MnRb$_{3}$O$_{4}$ (I$\bar{4}$2m, #121) / r²SCAN / volume per atom: 20.8 Å3/atom
CdSn2S3 (Cmmm) / r2SCAN+rVV10 / volume per atom: 22.8 Å3/atom
Y3GaO6 (Cmc21), at 5 GPa / GGA-PBEsol / volume per atom: 12.6 Å3/atom
CuFe$_{4}$Hf (F$\bar{4}$3m, #216) / HSE06 / volume per atom: 14.2 Å3/atom
LiAg$_{2}$SbS$_{4}$ (I$\bar{4}$2m, #121) / GGA-PBEsol / volume per atom: 22.9 Å3/atom
6H-BaRuO3 (P63/mmc) / GGA-PBEsol / volume per atom: 12.9 Å3/atom [observed: BaRuO3 (R-3m): volume 13.78 Å³/atom (diffraction)]
AgCo$_{3}$Ru (R3m, #160) / GGA-PBEsol / volume per atom: 12.4 Å3/atom
CuAl$_{3}$W$_{10}$Ti$_{2}$ (Fmm2, #42) / EAM (force field) / volume per atom: 16.7 Å3/atom